| compound | space group | system | functional | remark | computed direct gap E_g,dir [eV] | expt. |
|---|---|---|---|---|---|---|
| InAlO₃ | R3c | - | PBEsol | - | 2.450 | - |
| GaAlN₂ | P3m1 | (112̄0) slab, 7.9 Å film | PBE | - | 2.199 | - |
| Ga4AlP4As | R3m | (11-20) surface, 5.8 Å film | PBEsol | - | 0.446 | - |
| silicon | - | (111) slab, 9.5 Å film, hydrogen-capped | HSE06 | - | 2.543 | bulk Si (Fd-3m): smallest direct gap 3.4 eV (300 K) |
| HZO | Pc | - | HSE06 | - | 5.958 | - |
| chalcopyrite copper indium diselenide | - | (110) slab, 10.2 Å film | PBE+D3(BJ) | - | 0.570 | bulk CuInSe2 (chalcopyrite, I-42d): band gap 1.04 eV |
| CaC2-type barium peroxide | - | (001) slab, 3.5 Å film | HSE06@PBE | - | 4.622 | - |
| MgZnO2 | P-6m2 | (11-20) surface, 7.0 Å film | HSE06@PBE | - | 4.080 | MgZnO2 (alloy, P63mc): band gap 4.5 eV (film) |
| rutile hafnia | - | (001) slab, 8.0 Å film | HSE03 | - | 4.342 | bulk HfO2 (monoclinic, P21/c): smallest direct gap 5.61 eV (powder, 300 K, diffuse reflectance) |
| Ba₂ScTaS₆ | R3̄ | (112̄0) slab, 3.5 Å film | PBE | doubtful: the gap is so narrow that the bands may be crossed or inverted | 0.063 | - |
| β-Li2SO4 | P21/c | (001) surface, 8.0 Å film | PBE | - | 5.748 | - |
| Al3As2Sb | P3m1 | (11-20) surface, 8.3 Å film | PBE | - | 1.152 | - |
| Hg2As3I | C2/c | - | HSE06 | - | 1.334 | - |
| Al2O3 | Pnnm | (010) surface, 14.6 Å film | PBE+D3(BJ) | - | 3.223 | bulk Al2O3 (hR10, R-3c): band gap 8.7 eV (ceramic, >99% purity) |
| wurtzite SiGe | P63mc | (11-20) surface, 3.9 Å film, hydrogen-capped | rev-vdW-DF2 | - | 3.358 | - |
| α-quartz beryllium fluoride | - | (0001) slab, 7.0 Å film | LDA | - | 6.778 | - |
| Al₂AsSb | P3m1 | (112̄0) slab, 12.5 Å film | HSE06 | - | 1.803 | - |
| YScIn₂N₄ | R3̄m | (112̄0) slab, 6.7 Å film | PBEsol | - | 0.280 | - |
| AlIn₅As₆ | Cm | (010) slab, 19.2 Å film | PBE | - | 0.627 | - |
| Cd₂SeTe | P3m1 | (112̄0) slab, 4.5 Å film | GLLB-SC | - | 3.712 | - |
| β-lead(II) oxide | Pbcm | two-dimensional crystal, 1 layer | HSE06@PBE | - | 3.917 | bulk PbO (P4/nmm): smallest direct gap 2.84 eV (300 K, optical absorption) |
| hafnium disulfide | P6₃mc | two-dimensional crystal, 2 layers | HSE06 | - | 2.942 | - |
| beta-hafnium nitride iodide | - | - | HSE03 | - | 2.821 | - |
| antifluorite dipotassium oxide | Fm3̄m | - | r2SCAN | - | 2.766 | - |